{"compound": "Li2Ti4O9", "space_group": "P21/m", "method": "HSE", "V/N [Å³/atom]": 11.3}
{"compound": "cubic GeS", "space_group": "Fm-3m, No. 225", "method": "r2SCANh", "V/N [Å³/atom]": 19.7, "measured": "GeS (Pnma): volume 20.48 Å³/atom (diffraction)"}
{"compound": "tetragonal ordered BeSe0.5S0.5", "space_group": "P-42c, No. 112", "method": "r²SCAN", "V/N [Å³/atom]": 15.8}
{"compound": "RbRhTe2", "space_group": "R-3m", "method": "r2SCAN+rVV10", "V/N [Å³/atom]": 29.1}
{"compound": "triclinic Ga5Al5BiSb7As2", "space_group": "P1, No. 1", "method": "r²SCAN", "V/N [Å³/atom]": 28.0}
{"compound": "Mg2AlSbN4", "space_group": "Pmn21", "method": "r²SCAN", "V/N [Å³/atom]": 12.5}
{"compound": "BeAlB3O7", "space_group": "P-43m", "method": "r²SCAN", "V/N [Å³/atom]": 8.1}
{"compound": "trigonal magnesium aluminum antimonide Mg3Al2Sb4", "space_group": "P-3m1, No. 164", "method": "HSE", "V/N [Å³/atom]": 28.3}
{"compound": "AgHg2AlTe4", "space_group": "Pc", "method": "r2SCAN+rVV10", "V/N [Å³/atom]": 32.4}
{"compound": "tetragonal BaBi3O4SeBr", "space_group": "P4/nmm, No. 129", "method": "r²SCAN", "V/N [Å³/atom]": 20.8}
{"compound": "rock-salt ScS", "space_group": "Fm-3m", "method": "r²SCAN", "V/N [Å³/atom]": 17.7, "measured": "volume 17.23 Å³/atom (diffraction)"}
{"compound": "tetragonal calcium bismuth oxide Ca2BiO", "space_group": "I4/mcm, No. 140", "method": "rev-vdW-DF2", "V/N [Å³/atom]": 24.6}